- ReVS2Te2 in P-6m2: TPSS density of states N(E) averaged over approximately E$_{F}$ ± 0.2 eV 0.526 states/eV per atom
- AgNiAsBr in R3m, at 6 GPa: PBE density of states N(E) averaged over approximately E$_{F}$ ± 0.2 eV 0.602 states/eV per atom, mean Fermi velocity ⟨v$_{F}$⟩ 3.512 10⁵ m/s
- WN (tungsten mononitride) in P6$_{3}$/mmc: optB88-vdW density of states N(E) averaged over approximately E$_{F}$ ± 0.2 eV 0.413 states/eV per atom, mean Fermi velocity ⟨v$_{F}$⟩ 7.876 10⁵ m/s, energy relative to wurtzite -100.5 meV atom⁻¹
- TiVSi$_{2}$ in Pmmm, +2.4% shear, axes [100] and [010]: r2SCAN density of states N(E) averaged over approximately E$_{F}$ ± 0.2 eV 0.641 states/eV per atom, mean Fermi velocity ⟨v$_{F}$⟩ 4.145 10⁵ m/s, E(ε) − E(0) 4.201 meV atom⁻¹, shear component of the stress tensor 4.179 GPa
- PtNi$_{4}$ in R$\bar{3}$m: rVV10 density of states N(E) averaged over approximately E$_{F}$ ± 0.2 eV 1.613 states/eV per atom, spin polarisation in the vicinity of the Fermi level -76.79 %, maximum local spin moment 0.746 μB
- fcc cobalt metal: LDA density of states N(E) averaged over approximately E$_{F}$ ± 0.2 eV 1.156 states/eV per atom, mean Fermi velocity ⟨v$_{F}$⟩ 3.692 10⁵ m/s, spin polarisation in the vicinity of the Fermi level -67.28 %, isotropic shear modulus μ (Hill approximation) 129.4 GPa, E$_{VRH}$ 334.9 GPa, elastic tensor component C$_{11}$ 375.1 GPa; vs measured: Young's modulus 199.7 GPa (β (fcc), 298 K), C11 225 GPa (298 K); Co (P63/mmc): shear modulus 76.5 GPa
- NaMoO$_{3}$ in R$\bar{3}$c, (0001) plane strained biaxially by +1%, remaining dimensions unchanged: PBEsol density of states N(E) averaged over approximately E$_{F}$ ± 0.2 eV 0.215 states/eV per atom
- WC-type MoN in P-6m2, -3% biaxial strain in the (0001) plane: PBEsol density of states N(E) averaged over approximately E$_{F}$ ± 0.2 eV 0.511 states/eV per atom, mean Fermi velocity ⟨v$_{F}$⟩ 6.848 10⁵ m/s, E(ε) − E(0) 41.41 meV atom⁻¹, avg. in-plane stress (+ = tension) -23.26 GPa
- TaNbAsP in Imm2, uniaxial [010] strain of +0.8%: PBEsol density of states N(E) averaged over approximately E$_{F}$ ± 0.2 eV 0.149 states/eV per atom, E(ε) − E(0) 0.662 meV atom⁻¹, σ (uniaxial, tension positive) 1.689 GPa
- Li$_{2}$F in P$\bar{3}$m1: r2SCAN density of states N(E) averaged over approximately E$_{F}$ ± 0.2 eV 0.122 states/eV per atom
- Ru$_{2}$NiCu$_{2}$ in Immm: PBEsol density of states N(E) averaged over approximately E$_{F}$ ± 0.2 eV 0.743 states/eV per atom
- Fe$_{6}$PtNi in P4/mmm, uniaxial [110] strain of +1.5%: PBEsol density of states N(E) averaged over approximately E$_{F}$ ± 0.2 eV 0.971 states/eV per atom, spin polarisation in the vicinity of the Fermi level -57.58 %, maximum local spin moment 2.709 μB, E(ε) − E(0) 0.542 meV atom⁻¹, σ (uniaxial, tension positive) 0.731 GPa
- TiTa$_{3}$C$_{4}$ in P3m1: WC density of states N(E) averaged over approximately E$_{F}$ ± 0.2 eV 0.498 states/eV per atom
- W$_{2}$GeSi$_{3}$ in Cm: AM05 density of states N(E) averaged over approximately E$_{F}$ ± 0.2 eV 0.118 states/eV per atom
- TaNbC$_{2}$ in P$\bar{3}$m1: PW91 density of states N(E) averaged over approximately E$_{F}$ ± 0.2 eV 0.210 states/eV per atom
- Ti$_{2}$GaAl in Cmmm: LDA density of states N(E) averaged over approximately E$_{F}$ ± 0.2 eV 0.870 states/eV per atom, mean Fermi velocity ⟨v$_{F}$⟩ 3.150 10⁵ m/s
- Sr$_{2}$TiNbO$_{6}$ in P4/mmm, uniaxial [110] strain of +0.8%: LDA+U density of states N(E) averaged over approximately E$_{F}$ ± 0.2 eV 0.196 states/eV per atom
- RuRhNi in I4mm: PBEsol density of states N(E) averaged over approximately E$_{F}$ ± 0.2 eV 1.349 states/eV per atom, mean Fermi velocity ⟨v$_{F}$⟩ 3.455 10⁵ m/s, direction-averaged ω$_{p}$ 6.622 eV, basal-plane Drude plasma energy ħω_p 6.971 eV, intraband plasma energy for polarisation parallel to the c axis 5.865 eV, directionally averaged resistivity–mean free path product 4.965 10⁻¹⁶ Ω m²
- Au$_{2}$PtSn in Fm$\bar{3}$m: PBEsol density of states N(E) averaged over approximately E$_{F}$ ± 0.2 eV 0.450 states/eV per atom, mean Fermi velocity ⟨v$_{F}$⟩ 7.653 10⁵ m/s
- Sn$_{2}$WCrS$_{8}$, atomically thin sheet, biaxial in-plane strain ε = +4.5%: r2SCAN (remark: doubtful: the average over energy may be far from the value at the Fermi level itself, and can even change the other way) density of states N(E) averaged over approximately E$_{F}$ ± 0.2 eV 0.324 states/eV per atom
- LuPd2Si2 in I4/mmm: r2SCAN density of states N(E) averaged over approximately E$_{F}$ ± 0.2 eV 0.460 states/eV per atom
- TiSi in Cmmm, +1% uniaxial strain along [100]: PBEsol density of states N(E) averaged over approximately E$_{F}$ ± 0.2 eV 0.533 states/eV per atom, E(ε) − E(0) 0.417 meV atom⁻¹, σ (uniaxial, tension positive) 1.185 GPa
- HfTaCN in P4/mmm: PW91 density of states N(E) averaged over approximately E$_{F}$ ± 0.2 eV 0.328 states/eV per atom, mean Fermi velocity ⟨v$_{F}$⟩ 8.786 10⁵ m/s
- L11 CuPt, keeping the NiPt lattice: MS2 (remark: doubtful) density of states N(E) averaged over approximately E$_{F}$ ± 0.2 eV 0.410 states/eV per atom